crystal & space group & system & method & result & observed \\
\hline
LaPdTl & P31m, No. 157 & substitutional mercury on the thallium site, 1 in 9 & r2SCAN & lattice constant a 7.961 Å; lattice constant c 4.028 Å; mean distance from the doped site to its 12 nearest neighbours 3.287 Å; change in volume per atom -0.360 % & - \\
Cd4ZnS4Te & R3m & - & HSE06 & lattice constant a 4.181 Å; lattice constant c 51.73 Å; density 4.902 g/cm³; mean distance to the nearest neighbour 2.515 Å; shortest distance between two atoms 2.339 Å & - \\
PbCdSTe & Pmm2 & - & r2SCAN+rVV10 & lattice constant a 4.153 Å; lattice constant b 7.168 Å; lattice constant c 7.322 Å & - \\
zinc-blende InSb & - & - & r2SCAN & lattice constant a 6.555 Å & a = 6.479 Å (298 K) \\
ilmenite-type MgGeO3 & R-3, No. 148 & substitutional hafnium on the magnesium site, 1 in 8 & r2SCAN & lattice constant a 5.037 Å; lattice constant c 13.82 Å; mean distance from the doped site to its 6 nearest neighbours 2.066 Å; change in volume per atom 4.431 % & - \\
ScVO3 & Pnma, No. 62 & - & r2SCAN & lattice constant a 5.458 Å; lattice constant b 7.401 Å; lattice constant c 5.040 Å; density 4.694 g/cm³; mean distance to the nearest neighbour 1.984 Å; mean distance from V to its 6 nearest neighbours 1.998 Å & a = 5.401, b = 7.501, c = 5.071 Å (295 K, on the paper's own axes) \\
ScZr9In2 & P4/mmm, No. 123 & substitutional magnesium on the indium site, 1 in 8 & r2SCAN & lattice constant a 4.490 Å; lattice constant c 13.53 Å; mean distance from the doped site to its 12 nearest neighbours 3.180 Å; change in volume per atom 0.052 % & - \\
CaNi4O8 & R-3m & Co substituting for Ni (site 1 of 2), 1 in 8 & PBEsol & lattice constant a 5.630 Å; lattice constant c 16.37 Å; mean distance from the doped site to its 6 nearest neighbours 1.884 Å; change in volume per atom -1.574 % & - \\
SrYNi2Ge4 & C2, No. 5 & substitutional barium on the strontium site, 1 in 4 & r2SCAN & lattice constant a 4.258 Å; lattice constant b 17.05 Å; lattice constant c 4.152 Å; mean distance from the doped site to its 15 nearest neighbours 3.300 Å; change in volume per atom 1.311 % & - \\
Hf2WTiC4 & R3m & P substituting for C (next to 3 Hf and 3 W), 1 in 16 & r2SCAN & lattice constant a 3.219 Å; lattice constant c 31.24 Å; mean distance from the doped site to its 6 nearest neighbours 2.457 Å; change in volume per atom 3.304 % & - \\
Au4AgCu2Sn5 & P3m1 & - & r2SCAN & lattice constant a 4.245 Å; lattice constant c 16.17 Å & - \\
beta-Ga2Se3 & Cc & Ni substituting for Ga (site 2 of 2), 25% Ni & r2SCAN & lattice constant a 6.698 Å; lattice constant b 11.53 Å; lattice constant c 6.570 Å; mean distance from the doped site to its 4 nearest neighbours 2.306 Å; change in volume per atom -4.923 % & - \\
CaAl2O4 & P21/m & Nb substituting for Al (site 2 of 2), 1 in 8 & r2SCAN & lattice constant a 5.679 Å; lattice constant b 3.823 Å; lattice constant c 7.118 Å; mean distance from the doped site to its 6 nearest neighbours 2.076 Å; change in volume per atom 4.866 % & - \\
SnSi7C2Ge6 & Imm2, No. 44 & - & r2SCAN & lattice constant a 7.536 Å; lattice constant b 7.585 Å; lattice constant c 10.65 Å & - \\
Pt2Sn3 & P63/mmc & - & r2SCAN & lattice constant a 4.368 Å; lattice constant c 13.07 Å & a = 4.33, c = 12.96 Å (D5b) \\
CsRb2Au3As2 & R-3m, No. 166 & substitutional zinc on the gold site, 1 in 12 & r2SCAN & lattice constant a 6.392 Å; lattice constant c 21.03 Å; mean distance from the doped site to its 2 nearest neighbours 2.380 Å; change in volume per atom -1.248 % & - \\